crystal	symmetry	system	experiment	method	computed lowest direct band-gap energy E$_{dir}$ [eV]
ordered K$_{0.5}$Na$_{1.5}$Se	P$\bar{4}$m2	-	-	DSH	3.964
CsLi2BiBr6	R-3	-	-	r²SCAN+D3(BJ)	3.880
chalcopyrite CuBSe$_{2}$	-	ε$_{biax}$ = +1.5% in the (001) plane, all other strains zero	-	DFT-r2SCAN	1.707
BaSe3	P-421m	+1.2% uniaxial strain along [100]	unstrained BaSe3 (P-421m): smallest direct gap = 1.7 eV (powder, optical absorption edge)	DFT-HSE06	1.953